First-principles data

1. bridgmanite (MgSiO3): r2SCAN lattice parameter a 4.933 Å, b-axis lattice constant 6.899 Å, lattice parameter c 4.774 Å, density 4.104 g/cm^3, average distance from each atom to its closest neighbor 1.834 Å; vs observed: a = 4.931, b = 6.899, c = 4.778 Å (diffraction, on the paper's own axes), density 4.1 g/cm³ (bridgmanite, GdFeO3-type perovskite)
2. Sc3AlN4 (scandium aluminum nitride) (No. 166): PBEsol lattice parameter a 3.097 Å, lattice parameter c 30.16 Å, density 4.333 g/cm^3, average distance from each atom to its closest neighbor 2.174 Å, shortest Sc–neighbor distance in the first coordination shell 2.209 Å, maximum distance from Sc to its first-shell neighbors 2.213 Å
3. Zr-Cu compound ZrCu3 (No. 194): r2SCAN lattice parameter a 5.651 Å, lattice parameter c 4.186 Å, density 8.086 g/cm^3, average distance from each atom to its closest neighbor 2.582 Å
4. GaAlNP (No. 156): r2SCAN lattice parameter a 3.502 Å, lattice parameter c 11.45 Å, density 3.869 g/cm^3, average distance from each atom to its closest neighbor 2.044 Å